| formula | symmetry | system | method | remark | result | measured |
|---|---|---|---|---|---|---|
| mercurous azide (HgN3) | P21/c, monoclinic | - | vdW-DF-cx | - | calculated E_g^dir 1.831 eV | - |
| CsBe4As3 | P4/mmm, tetragonal | uniaxial strain ε = +1.5% along [001] | PBEsol+D3 | - | calculated E_g^dir 0.626 eV | - |
| Mg3STe2 | Imm2 | - | DFT (PBEsol) | - | calculated E_g^dir 2.002 eV | - |
| In2Ga5P7 | R3m, rhombohedral | - | AM05 | - | calculated E_g^dir 0.961 eV | - |
| w-indium nitride | - | - | r2SCAN+D4 | doubtful: the gap is so narrow that the bands may be crossed or inverted | calculated E_g^dir 0.088 eV | band gap = 0.7 eV (300 K, direct) |
| platinum(II) sulfide (PtS) | P42/m, tetragonal | (100) biaxial strain, ε = -2% | CAM-B3LYP | - | calculated E_g^dir 4.192 eV | unstrained PtS (P42/mmc): band gap = 0.64 eV (thermal gap) |
| β-gallium nitride | - | uniaxial strain ε = -0.8% along [110] | CAM-B3LYP | - | calculated E_g^dir 6.081 eV; E_strained − E_unstrained 0.775 meV atom⁻¹; uniaxial stress (tension positive) -2.625 GPa | unstrained GaN (cubic, F-43m): band gap = 3.23 eV (300 K) |
| MgSnBr6 | R-3 | - | HSE06 hybrid DFT | - | calculated E_g^dir 2.300 eV; Voigt–Reuss–Hill shear modulus 14.78 GPa; modulus of elasticity (Hill average) 36.19 GPa; second-order elastic constant C11 35.52 GPa; second-order elastic constant C12 7.77 GPa; second-order elastic constant C13 16.36 GPa | - |
| LiHfIrSn | F-43m | - | DFT-LDA | - | calculated E_g^dir 2.208 eV | - |
| Mg4SSe2Te | C222, orthorhombic | uniaxial strain ε = -0.8% along [001] | DFT (PBEsol) | - | calculated E_g^dir 2.231 eV | - |
| TeO2 | C2 | - | HSE06+D3(BJ) | - | calculated E_g^dir 3.962 eV | TeO2 (alpha-TeO2 (paratellurite), P41212): smallest direct gap = 3.79 eV (powder, diffuse reflectance spectroscopy) |
| Cs4Ag4Tl4BiSb3 | R3m, rhombohedral | - | HSE06 hybrid DFT | - | calculated E_g^dir 0.313 eV | - |